Simulation summary

With DFT-PBEsol, we obtain for ordered Ga0.75Al0.25P in P3m1 (ε_[0001] = +2%, uniaxial) a calculated minimum direct band gap of 1.541 eV.

With r²SCAN+rVV10, we obtain for PbTiS3 in Pm-3m (P = 3 GPa) an electronic density of states near the Fermi level (within about 0.2 eV) of 0.223 states/eV per atom.

With DFT-PBE, we obtain for alpha-As an incompressibility of 38 GPa. In experiments on As (R-3m), the bulk modulus is 59 GPa.

With MACE-MPA-0 (machine-learned potential), we obtain for Ta2NbV3N6 in P-6 (under biaxial strain of +3% in the (0001) plane) an E(ε) − E(0) of 26.56 meV/atom and a mean in-plane stress σ∥ (positive = tensile) of 12.73 GPa.

With LAK, we obtain for CoRuGeSi in Pmm2 (at the lattice parameters of CoNiGeSi) a net magnetic moment μ of 0.28 Bohr magnetons per atom.

With DFT-PBEsol, we obtain for InGa2As3 in Imm2 (P = 2 GPa) (remark: doubtful: the gap is so narrow that the bands may be inverted) a hole effective mass (harmonic mean over directions) of 0.043 m_e.

Calculations on RbCl in Pm-3m (+1.2% uniaxial strain along [110]) with DFT-PBEsol yield a density of 3.399 g/cm^3, an average nearest-neighbor distance ⟨dNN⟩ of 3.353 angstrom, a shortest Cl–neighbor distance in the first coordination shell of 3.353 angstrom, a longest Cl–neighbour distance in the first coordination sphere of 3.393 angstrom and a mean lateral strain ε_lat of -0.329 %. Experimentally, unstrained RbCl (cubic, Fm-3m) has a density of 2800 kg/m³ (298 K).

With LAK, we obtain for ordered Sn0.25Si0.25Ge0.5 in P-4m2 an atomic volume of 26.1 A^3/atom.

With DFT (LDA), we obtain for β-Hg2MoO4 (remark: doubtful) a me* of 1.00 m_e.

Calculations on In2GaAlO6 in R3 (ε_[0001] = +3%, uniaxial) with PBE+D3(BJ) yield a calculated electronic band gap of 1.82 eV.

Calculations on SrCaHf2O6 in P4/mmm with DFT (LDA) yield a density of 7.232 g/cm^3, an average nearest-neighbor distance ⟨dNN⟩ of 2.195 angstrom, a lattice parameter along the a axis of 5.734 angstrom, a unit cell dimension c of 4.054 angstrom and an average Hf-site bond length (6 nearest neighbors) of 2.027 angstrom.

Calculations on YTeCl in P63mc (at the lattice parameters of BiTeCl) with PBE+D3(BJ) yield a frequency of the lowest Γ-point optical mode (negative values denote imaginary frequencies) of 22.98 cm^-1, a direction-averaged optical dielectric constant of 5.988, a polarization-averaged long-wavelength refractive index of 2.447 and a ne − no of -0.506.

Calculations on rutile TiO2 with DFT-PBE yield an atomic volume of 10.7 A^3/atom. In the lab, TiO2 (P42/mnm) shows a volume of 10.39 Å³/atom (300 K, diffraction).

Calculations on Nb2C in P-3m1 (under biaxial strain of +1.6% in the (0001) plane) with DFT-PBEsol (remark: without LO-TO splitting) yield an ω_max(Γ) of 612 cm^-1.

Calculations on Pb2SeTe in R3m with DFT-HSE06 yield a calculated electronic band gap of 0.87 eV. In experiments on PbSe0.5Te0.5 (alloy, Fm-3m), the band gap is 0.3 eV (300 K, optical gap).

With RPBE, we obtain for Al6PAs2Sb3 in Pm (remark: doubtful: it includes the strain energy of another functional's geometry) an E_form of -0.31 eV atom⁻¹.

Calculations on ordered Ga0.5Al0.5P in P-4m2 (P = 4.5 GPa) with DFT-PBEsol yield an atomic volume of 19.4 A^3/atom.

Calculations on In2GaAlO4 in P-3m1 with MACE-MPA-0 (machine-learned potential) (remark: without LO-TO splitting) yield an ω_max(Γ) of 585 cm^-1.

With revTPSS, we obtain for W2Mo2GeSi7 in P4mm (-1.2% biaxial strain in the (001) plane) an electronic density of states near the Fermi level (within about 0.4 eV) of 0.126 states/eV per atom.

With DFT (LDA), we obtain for InGaPAs in R3m (under biaxial strain of -0.75% in the (0001) plane) an atomic volume of 23.2 A^3/atom.

Calculations on NaBiO3 in R3c (initialized in the R3c phase) with DFT-PBEsol (remark: doubtful) yield a hole effective mass (harmonic mean over directions) of 6.492 m_e.

With SevenNet-l3i5 (machine-learned potential), we obtain for 3R-CuAlO2 an atomic volume of 10.2 A^3/atom. In experiments on it, the volume is 10.04 Å³/atom (diffraction).

With mBJ, we obtain for CaCrO4 in I41/amd ((001)-plane biaxial strain: +1.5%, cell clamped out of plane) (remark: doubtful) a hole effective mass (harmonic mean over directions) of 7.274 m_e.

Calculations on Pb3Fe2Ge4O14 in P321 with PBE+U yield an E_form of -1.86 eV atom⁻¹.